{"compound": "Ba2AuO2Cl", "space_group": "R-3m", "method": "HSEsol", "calculated smallest valence-to-conduction band gap at the same k-point [eV]": 3.465}
{"compound": "Ba2SrH3O3Br3", "space_group": "R3", "system": "-1% uniaxial strain along [11-20]", "method": "HSE", "calculated smallest valence-to-conduction band gap at the same k-point [eV]": 5.528}
{"compound": "SnB2TiS6", "space_group": "R-3", "system": "-0.5% biaxial strain in the (0001) plane", "method": "HSEsol", "calculated smallest valence-to-conduction band gap at the same k-point [eV]": 0.997, "energy difference ΔE with respect to the unstrained lattice [meV/atom]": 0.369, "mean in-plane normal stress in the tension-positive convention [GPa]": -0.588}
{"compound": "NaLuPo2", "space_group": "R-3m, #166", "method": "HSE", "calculated smallest valence-to-conduction band gap at the same k-point [eV]": 2.065}
{"compound": "ordered Sr0.5Ca0.5AlSiO4F", "space_group": "C2, #5", "system": "-2.25% biaxial strain in (010), no Poisson relaxation", "method": "r²SCAN", "calculated smallest valence-to-conduction band gap at the same k-point [eV]": 6.405}
{"compound": "Bi4As2Se3", "space_group": "P-3m1, #164", "method": "HSE06+D3", "calculated smallest valence-to-conduction band gap at the same k-point [eV]": 0.748}
{"compound": "MgAg2SnTe4", "space_group": "I-4, #82", "system": "+1.2% [100] uniaxial strain", "method": "MGGAC", "calculated smallest valence-to-conduction band gap at the same k-point [eV]": 1.339}
{"compound": "In2Al3As2Sb3", "space_group": "R3m", "system": "-1.5% biaxial strain in the (0001) plane", "method": "GW (G0W0@r2SCAN)", "calculated smallest valence-to-conduction band gap at the same k-point [eV]": 1.213}
{"compound": "LaCuSnS3", "space_group": "P21/m, #11", "system": "ε_biax = -1% in the (001) plane", "method": "HSE", "calculated smallest valence-to-conduction band gap at the same k-point [eV]": 2.196}
{"compound": "ordered Mg0.75Zn0.25O", "space_group": "I4/mmm, #139", "method": "DD-PBE0", "calculated smallest valence-to-conduction band gap at the same k-point [eV]": 6.632}
{"compound": "HfTi2GeO8", "space_group": "Pmmm, #47", "method": "HSE", "calculated smallest valence-to-conduction band gap at the same k-point [eV]": 2.943}
{"compound": "YLuAl2O6", "space_group": "R-3, #148", "method": "HSE", "calculated smallest valence-to-conduction band gap at the same k-point [eV]": 6.283}
{"compound": "LiAgGa2Se4", "space_group": "I-42m", "experimental value": "Li0.5Ag0.5GaSe2 (alloy, I-42d): band gap 2.2 eV", "method": "r2SCAN+D3(BJ)", "calculated smallest valence-to-conduction band gap at the same k-point [eV]": 1.151}
{"compound": "4H-SiC", "space_group": "P63mc", "system": "+4.5% shear strain between [0001] and [1-100]", "experimental value": "unstrained SiC (3C, F-43m): smallest direct gap 6.0 eV (298 K)", "method": "WC", "calculated smallest valence-to-conduction band gap at the same k-point [eV]": 3.175}
{"compound": "B2NP", "space_group": "P3m1, #156", "system": "ε_biax = -1.5% in the (11-20) plane", "method": "AM05", "remark": "doubtful: the gap is so narrow that the bands may be crossed or inverted", "calculated smallest valence-to-conduction band gap at the same k-point [eV]": 0.884}
{"compound": "In2Ga2P3Sb", "space_group": "Cmm2", "method": "MS1", "calculated smallest valence-to-conduction band gap at the same k-point [eV]": 0.365}
{"compound": "Al4As3Bi", "space_group": "P-43m, #215", "system": "lattice fixed to that of Ga4As3Bi", "method": "PBEsol+D3(BJ)", "calculated smallest valence-to-conduction band gap at the same k-point [eV]": 0.279}
{"compound": "Cs4Cu4Te3Se", "space_group": "Cm", "system": "-4.5% uniaxial strain along [100], other dimensions held", "method": "DD-r2SCANH", "calculated smallest valence-to-conduction band gap at the same k-point [eV]": 3.257}
{"compound": "r-BN", "space_group": "R3m, #160", "system": "ε_biax = -0.75% in the (0001) plane", "experimental value": "BN (hexagonal (layered), P63/mmc): smallest direct gap 6.42 eV (film, 300 K, photocurrent excitation spectroscopy)", "method": "DFT-LDA", "calculated smallest valence-to-conduction band gap at the same k-point [eV]": 4.639}
{"compound": "PdS2Cl6", "space_group": "P-1", "system": "at 3 GPa", "method": "HSE12", "calculated smallest valence-to-conduction band gap at the same k-point [eV]": 3.325}
{"compound": "SnZnTe2", "space_group": "R3m, #160", "method": "HSE", "calculated smallest valence-to-conduction band gap at the same k-point [eV]": 0.637, "directionally averaged hole effective mass (harmonic mean) [m_e]": 0.213}
{"compound": "Na3WO3F3", "space_group": "R3, #146", "system": "-1.2% [0001] uniaxial strain", "method": "DD-PBE0", "calculated smallest valence-to-conduction band gap at the same k-point [eV]": 8.716}
{"compound": "HfSSe", "space_group": "P3m1", "system": "at 6 GPa", "method": "PBEsol0", "calculated smallest valence-to-conduction band gap at the same k-point [eV]": 2.408}
{"compound": "ordered Ge0.25Si0.75O2", "space_group": "Cmmm, #65", "method": "HSE", "calculated smallest valence-to-conduction band gap at the same k-point [eV]": 6.152}